PET-OMAD-S (machine-learned potential) gives Zr2TiNiSi4 (Pm) (-1% biaxial strain in the (010) plane) a volume of 15.4 Å³ per atom. PBEsol predicts that IrMn (P4/mmm) (+3% uniaxial strain along [110], other dimensions held) has a density of states within about 0.2 eV of the Fermi level of 0.977 states/eV per atom, a mean Fermi velocity of 4.874 10⁵ m/s and a spin polarisation near the Fermi level of 16.49 %. SevenNet-l3i5 (machine-learned potential) predicts that BaCu3Ru4O12 (Im-3) has a formation energy of -1.01 eV per atom. PET-OMat-S (machine-learned potential) gives PtNi3Ge4 (P4/mmm) a volume of 14.0 Å³ per atom. PBE gives Co2NiSi6 (I4/mmm) (+0.8% biaxial strain in the (110) plane) a density of states within about 0.2 eV of the Fermi level of 0.260 states/eV per atom, an energy relative to the unstrained cell of 1.032 meV/atom and a mean in-plane stress, positive in tension of 1.631 GPa. PBE predicts that W3ReSe8 (P-6m2) has a calculated band gap of 0.00 eV. PET-OMAD-S (machine-learned potential) predicts that AgCu4As3S4 (Pm) (at 8 GPa) has a volume of 16.6 Å³ per atom. LDA gives PtPdSe2S2 (P2_1) (-1.5% uniaxial strain along [100]) (remark: doubtful: it relaxed to a cell whose proportions differ from the given one's by over 8%) an energy relative to the unstrained cell of 1.531 meV/atom and a uniaxial stress, positive in tension of -1.826 GPa. PBE gives WC-type niobium(III) nitride an elastic constant C33 of 763.1 GPa, an elastic constant C44 of 215.0 GPa, a Poisson's ratio (Hill average) of 0.223, a longitudinal speed of sound in a polycrystal of 8.592 km/s, a transverse speed of sound in a polycrystal of 5.132 km/s and an elastic Debye temperature of 762.0 K. In the lab, NbN (hexagonal epsilon-NbN, P63/mmc) shows a Poisson's ratio of 0.272 (ceramic, 300 K, ultrasonic interferometry), a longitudinal speed of sound of 8.77 km/s (ceramic, 300 K, ultrasonic interferometry), a transverse speed of sound of 4.91 km/s (ceramic, 300 K, ultrasonic interferometry) and a Debye temperature of 738 K (ceramic, 300 K, from elastic constants, ultrasonic interferometry). PBEsol gives niobium iron antimonide (NbFeSb) (F-43m) (+4.5% shear strain between [001] and [110]) a lowest optical phonon at the zone centre (negative if imaginary) of 208.3 cm⁻¹. PBE0@PBE predicts that RbKHgO2 (I4mm) (+1.2% uniaxial strain along [001]) has a calculated band gap of 4.25 eV. RPBE predicts that NbMoO5 (Amm2) (-1.5% uniaxial strain along [001]) has a density of states within about 0.2 eV of the Fermi level of 0.260 states/eV per atom, a spin polarisation near the Fermi level of 35.24 % and a largest spin moment on one atom of 0.549 μB. PBEsol gives Ag2SeP (R-3m) (at 7.5 GPa) a lattice constant a of 3.728 Å, a lattice constant c of 17.12 Å, a density of 7.872 g/cm³, a mean distance to the nearest neighbour of 2.550 Å, a shortest distance from P to its first shell of neighbours of 2.515 Å and a longest distance from P to its first shell of neighbours of 2.515 Å. PBEsol predicts that Ba2HfO4 (I4/mmm) (-2% uniaxial strain along [001]) has a lowest optical phonon at the zone centre (negative if imaginary) of 90.74 cm⁻¹. PBEsol predicts that TaSi2CGe2 (P3m1) has a formation energy of 0.26 eV per atom. LDA predicts that a sheet of In2SbAsSe3Te3 (on the lattice of Ga2SbAsSe3Te3) (remark: doubtful) has an electron affinity of 4.90 eV. PBE predicts that TaVSe5 (Cmmm) has a density of states within about 0.4 eV of the Fermi level of 0.706 states/eV per atom. MACE-MPA-0+D3(BJ) (machine-learned potential) predicts that Ga3BP4 (R3m) has a formation energy of -0.21 eV per atom. PBE+D3(BJ) gives a sheet of GaAlTe2 (remark: doubtful) an electron affinity of 3.54 eV. LDA gives tantalum(III) nitride (TaN) (P6_3/mmc) a density of states within about 0.2 eV of the Fermi level of 0.171 states/eV per atom and a mean Fermi velocity of 4.077 10⁵ m/s. PBE gives VW4N5 (P-6m2) (-2.25% biaxial strain in the (0001) plane, other dimensions held) a mean distance to the nearest neighbour of 2.136 Å, a shortest distance from N to its first shell of neighbours of 2.080 Å and a longest distance from N to its first shell of neighbours of 2.203 Å. LDA gives Hf2ZrTiS8 (P2/m) a calculated smallest direct gap of 0.200 eV. PBE gives a sheet of nickelous oxide (NiO) a lattice constant a of 2.713 Å, a mean distance to the nearest neighbour of 1.918 Å, a height between the outermost atoms of 0.000 Å, a shortest distance from O to its first shell of neighbours of 1.918 Å and a longest distance from O to its first shell of neighbours of 1.918 Å. r2SCAN gives silicon(IV) oxide (SiO2) (C2/c) (-1.5% uniaxial strain along [100]) a longest distance from O to its first shell of neighbours of 1.616 Å. r2SCAN+rVV10 predicts that ZrHf2S4Se2 (P3m1) (+1% biaxial strain in the (0001) plane, other dimensions held) has a calculated band gap of 0.85 eV. PBEsol predicts that a sheet of carbon (C) (+1% uniaxial strain in its plane, at right angles to a shortest lattice vector) (remark: doubtful) has a work function of 4.35 eV. rigid-ion Morse (force field) gives a sheet of tin(IV) oxide (SnO2) (-1% uniaxial strain in its plane, at right angles to a shortest lattice vector) an energy relative to the unstrained cell of 1.410 meV/atom and a uniaxial stress, positive in tension of -1.501 N/m. GW (G₀W₀@PBE) gives B1 barium monotelluride (-4.5% uniaxial strain along [111]) a calculated smallest direct gap of 2.789 eV. PBEsol predicts that FeAg (Cmmm) has a volume of 14.3 Å³ per atom. PBE gives Ca2RuNbO6 (I4/m) a formation energy of -2.41 eV per atom. LAK predicts that NaFeNb2O6 (P4/mmm) has a net magnetic moment of 0.32 μB per atom. PBEsol gives Si2GeSn (P-4m2) (remark: without LO-TO splitting) a highest zone-center phonon frequency of 377 cm⁻¹.